{"formula": "Sr₂HfTiO₆", "sg": "P4/m", "case": "-1.5% biaxial strain in the (001) plane", "xc": "PBE", "strain normal to the (001) plane [%]": 0.984}
{"formula": "PtPdGe₂", "sg": "Pmn2₁", "case": "+2% uniaxial strain along [100]", "xc": "PBE", "volume [Å³/atom]": 16.8}
{"formula": "SnSSe", "sg": "P2₁/m", "case": "+1.6% biaxial strain in the (100) plane, other dimensions held", "xc": "MACE-MPA-0+D3(BJ) (machine-learned potential)", "energy relative to the unstrained cell [meV/atom]": 5.394, "mean in-plane stress, positive in tension [GPa]": 2.160}
{"formula": "hexagonal ReB₂", "sg": "P6₃/mmc", "xc": "PW91", "density of states within about 0.2 eV of the Fermi level [states/eV per atom]": 0.217}
{"formula": "Ti₃Nb₂N₅", "sg": "R3̄m", "xc": "PET-MAD-S 1.6 (machine-learned potential)", "elastic constant C44 [GPa]": 178.6}
{"formula": "AgNiAsCl", "sg": "R3m", "xc": "PBEsol", "remark": "doubtful: the average over energy may be far from the value at the Fermi level itself, and can even change the other way", "density of states within about 0.2 eV of the Fermi level [states/eV per atom]": 0.660}
{"formula": "LiBiO₃", "sg": "R3̄c", "xc": "PBE", "remark": "doubtful", "hole mass (harmonic mean over directions) [m_e]": 2.997}
{"formula": "TaWS2Se2", "sg": "P3m1", "case": "+1.5% biaxial strain in the (0001) plane, other dimensions held", "xc": "rVV10", "remark": "doubtful: the average over energy may be far from the value at the Fermi level itself, and can even change the other way", "density of states within about 0.2 eV of the Fermi level [states/eV per atom]": 0.474}
{"formula": "Zn₆SSe₃Te₂", "sg": "P3m1", "xc": "PET-OMat-S+D3(BJ) (machine-learned potential)", "volume [Å³/atom]": 23.9}
{"formula": "beta-MoSi₂", "xc": "LDA (VWN)+SOC", "remark": "doubtful: the gap is so narrow that the bands may be crossed or inverted", "calculated smallest direct gap [eV]": 0.507}
{"formula": "InAlPBr", "sg": "P4mm", "xc": "rev-vdW-DF2", "density [g/cm³]": 4.049, "mean distance to the nearest neighbour [Å]": 2.736, "lattice constant a [Å]": 3.505, "lattice constant c [Å]": 8.436, "mean distance from the Al site to its 4 nearest neighbours [Å]": 2.478}
{"formula": "HfZrNbN₃", "sg": "P3m1", "case": "+4.5% uniaxial strain along [0001]", "xc": "PBE", "density of states within about 0.2 eV of the Fermi level [states/eV per atom]": 0.353, "uniaxial stress, positive in tension [GPa]": 13.49}
{"formula": "ordered Hf₀.₂₅Ti₀.₇₅Si₂", "sg": "Amm2", "case": "-3% biaxial strain in the (100) plane", "xc": "r2SCAN+rVV10", "density of states within about 0.4 eV of the Fermi level [states/eV per atom]": 0.236}
{"formula": "Cu₂Fe₂AsSb", "sg": "P4mm", "xc": "PBE", "volume [Å³/atom]": 15.1}
{"formula": "WC-type MoP", "case": "at 10 GPa", "xc": "PBE", "remark": "without LO-TO splitting", "highest zone-center phonon [cm-1]": 426, "observed": "MoP (P-6m2) at ambient pressure: highest zone-centre phonon 409 cm⁻¹ (single crystal, Raman at room temperature)"}
{"formula": "CoFeNi2", "sg": "Pmmm", "xc": "PBEsol", "remark": "not the ground state", "magnetic moment [μB/atom]": 0.00}